DFT results

When NiAl$_3$ intermetallic (I4/mmm) is calculated with DFT-PBEsol, the volume per atom is 14 A^3/atom.
We ran DFT-r2SCAN on Zn$_3$S$_2$Se (P3m1) and found that its volume per atom is 21 A^3/atom.
When zirconium tantalum carbide (Zr$_5$TaC$_4$) (P3m1) is calculated with DFT-PBE, the volume per atom is 15 A^3/atom.
We ran DFT-PBEsol on SrSnZr2O6 (P4/mmm) and found that its volume per atom is 14 A^3/atom.
When lanthanum silver titanium oxide (LaAgTi$_2$O$_6$) (P4/mmm) (+1.2% biaxial strain in the (001) plane) is calculated with MACE-MPA-0+D3(BJ) (machine-learned potential), the volume per atom is 12 A^3/atom.
We ran DFT-PBEsol on In$_4$GaP$_3$Sb$_2$ (R3m) and found that its volume per atom is 28 A^3/atom.
When indium gallium selenide (InGaSe$_2$) (R3m) is calculated with PBEsol+D3(BJ), the volume per atom is 25 A^3/atom.
We ran DFT-r2SCAN on CsCl-type RuSc and found that its volume per atom is 16 A^3/atom. Experimentally, RuSc (Pm-3m) has a volume of 16.43 Å³/atom (diffraction).